First-principles data

When C10H22 in P-1 is calculated with r2SCAN+rVV10, the electron density of states mass is 3.5 m_e, the effective density of conduction states at 300 K is 1.6e+20 per cm³, the distance to the next conduction band is 0.15 eV, the hole mass is 4.2 m_e, the hole density of states mass is 10 m_e and the effective density of valence states at 300 K is 8.2e+20 per cm³.

We ran r2SCAN+rVV10 on Y8Sn3Te4S in R-3m and found that its resistivity times mean free path along worst axis is 31.7 ×10⁻¹⁶ Ω m².

When Sr2YCu2AlO7 in Ima2 is calculated with r2SCAN+U, the electrons per atom (filled shells, Y 4d) is 1.2, the band centre from the valence band top (filled shells, Y 4d) is -3.37 eV, the electrons per atom (filled shells, Cu 3d) is 9.2, the band centre from the valence band top (filled shells, Cu 3d) is -3.75 eV, the electrons per atom (filled shells, Al 3p) is 0.7 and the band centre from the valence band top (filled shells, Al 3p) is -3.31 eV.

We ran r2SCAN on W4Rh5Zn in P4/mmm and found that its formation energy is -0.23 eV per atom.

We ran r2SCAN on AsLa2Pt4Sb3 in P-4m2 and found that its field gradient Vzz (La) is -2.07 ×10²¹ V/m², its field gradient's asymmetry (La) is 0.53, its quadrupole coupling size (La) is 10.3 MHz, its highest NQR line (La) is 2.15 MHz, its field gradient Vzz (As) is -7.47 ×10²¹ V/m² and its field gradient's asymmetry (As) is 0.00.

We ran HSE06 on Br6CsKTh in P-31c and found that its computed least direct gap is 5.76 eV, its computed band gap with spin-orbit coupling is 5.64 eV and its computed least direct gap with spin-orbit coupling is 5.64 eV.

When C5Ti8 in R-3m is calculated with r2SCAN, the interband ε2 (3 eV) is 14 and the interband ε2 (5 eV) is 9.0.

When CsCaCuF6 in Imma is calculated with r2SCAN, the mean Bader basin volume (Cs) is 36.8 Å³, the mean Bader basin volume (Ca) is 12.0 Å³, the mean Bader basin volume (Cu) is 6.9 Å³ and the mean Bader basin volume (F) is 15.4 Å³.

When LaNi in Cmcm is calculated with r2SCAN (remark: metallic, and in good metals electrons carry most of the heat), the electronic thermal conductivity by Wiedemann Franz at 300 K is 17 W/(m K), the bulk over shear modulus is 4.11, the longitudinal sound speed is 3.13 km/s, the transverse sound speed is 1.34 km/s, the mean sound speed is 1.52 km/s, the Debye temperature is 160 K and the minimum lattice thermal conductivity is 0.40 W/(m K). When it is measured, the Debye temperature is 166 K (CrB type, from Bloch-Grüneisen fit to resistivity, Bloch-Grüneisen resistivity fit).

When Cl5CsFeRb2 in I4/mcm is calculated with r2SCAN+U+rVV10, the electron density of states mass is 23 m_e, the effective density of conduction states at 300 K is 2.8e+21 per cm³, the distance to the next conduction band of its spin is 0.39 eV, the hole density of states mass is 19 m_e, the effective density of valence states at 300 K is 2.1e+21 per cm³ and the distance to the next valence band of its spin is 0.73 eV.

We ran r2SCAN on TlI-type AgCl in Cmcm and found that its volume is 20.4 Å³ per atom. In experiments on AgCl (Fm-3m), the volume is 21.33 Å³/atom (diffraction).

We ran r2SCAN on Cs4Rb3NaF8 in R-3m and found that its electron density of states mass is 0.46 m_e, its effective density of conduction states at 300 K is 7.7e+18 per cm³, its distance to the next conduction band is 0.19 eV, its hole mass is 4.1 m_e, its hole density of states mass is 13 m_e and its effective density of valence states at 300 K is 1.2e+21 per cm³.

We ran r2SCAN+U on perovskite F3KNi and found that its largest spin moment within a sphere is 1.74 μB. Measurements on it find an ordered moment of 1.9 μB (perovskite, for Ni, neutron diffraction).

We ran r2SCAN on NdNi2Bi2 in P4/nmm and found that its reflectance (450 nm) is 42 %, its reflectance (550 nm) is 52 %, its reflectance (633 nm) is 54 % and its reflectance (650 nm) is 55 %.

We ran r2SCAN on Ba3Ga5 in P63/mmc and found that its states at the Fermi level per eV per atom of its element (Ba 5d) is 0.39, its states at the Fermi level per eV per atom of its element (Ga 4s) is 0.022 and its states at the Fermi level per eV per atom of its element (Ga 4p) is 0.30.

We ran r2SCAN on AsCMnV in P-3m1 and found that its shear modulus is 97.5 GPa, its Young's modulus is 241 GPa, its Poisson ratio is 0.24, its density is 6.76 g/cm³, its hydrostatic bulk modulus is 154 GPa and its universal anisotropy index is 0.27.

When MnPu2Si2 in C2/m is calculated with r2SCAN, the mean Bader charge (Pu) is 1.05 e, the mean Bader charge (Mn) is 0.26 e and the mean Bader charge (Si) is -1.18 e.

We ran r2SCAN on Co5CuSc6 in Immm and found that its resistivity times mean free path along worst axis is 16.8 ×10⁻¹⁶ Ω m² and its spin polarisation of current is 77 %.

We ran HSE06 on Li3Cu3Ta2S8 in I222 and found that its computed least direct gap is 3.19 eV, its computed band gap with spin-orbit coupling is 3.13 eV and its computed least direct gap with spin-orbit coupling is 3.17 eV.

We ran r2SCAN on Ca2In3Ni in Pmm2 and found that its volume is 24.6 Å³ per atom.

When Cu2AsS3 in Cmc21 is calculated with r2SCAN, the quadrupole coupling size (As) is 117 MHz and the highest NQR line (As) is 59.0 MHz.

We ran r2SCAN+U on BiCrO4 in Cmmm and found that its net magnetic moment is 0.00 μB per atom.

We ran r2SCAN on NiP2Sr2 in C2/m and found that its colour CIELAB (L*) is 65, its colour CIELAB (a*) is 1, its colour CIELAB (b*) is 3 and its colour CIELAB (C*) is 3.

When Cl6HgNa2Pb in R3 is calculated with r2SCAN+rVV10, the band centre from the valence band top (filled shells, Cl 3p) is -1.81 eV.

We ran r2SCAN+U on SrLaCrO4 in I4mm and found that its mean electron effective mass is 0.73 electron masses.

When YMg2Pt in Cmcm is calculated with r2SCAN, the reflectance (450 nm) is 55 %, the reflectance (550 nm) is 61 %, the reflectance (633 nm) is 62 % and the reflectance (650 nm) is 61 %.

When AgMnS2 in P-1 is calculated with r2SCAN, the hole mass (at 16° from b) is 0.49 m_e, the hole mass (at 16° from the normal to the bc plane) is 0.85 m_e and the hole mass (at 12° from the normal to the ab plane) is 1.4 m_e.

When the 119Sn Mössbauer spectrum of Hf5Sn4 in P63/mcm is calculated with r2SCAN, the mean isomer shift against CaSnO3 or SnO2 is 1.69 mm/s.

We ran r2SCAN on Nb4Rh5Ti in P4/mmm (remark: metallic, and in good metals electrons carry most of the heat) and found that its bulk over shear modulus is 2.82, its longitudinal sound speed is 5.82 km/s, its transverse sound speed is 2.86 km/s, its mean sound speed is 3.21 km/s, its Debye temperature is 383 K and its minimum lattice thermal conductivity is 1.0 W/(m K).

When 121Sb Mössbauer spectroscopy of Bi2SbSr4 in I-42d is calculated with r2SCAN+rVV10, the isomer shift against InSb (Sb) is 1.04 mm/s, the quadrupole coupling (Sb) is -2.20 mm/s, the field gradient Vzz (Sb) is 5.02 ×10²¹ V/m² and the field gradient's asymmetry (Sb) is 0.00.

When Ge5SbTe4 in I4/mmm is calculated with r2SCAN+rVV10, the absorption of a small sphere in water (400 to 700 nm) is 5.7 μm²/μm³ and the absorption of a small sphere in water (700 to 1350 nm) is 1.3 μm²/μm³.

When KCaYBr6 in P-31c is calculated with r2SCAN+rVV10, the nearest neighbours (Y–Br) is 2.80 Å, the nearest neighbours (Ca–Br) is 2.88 Å and the nearest neighbours (K–Br) is 3.24 Å.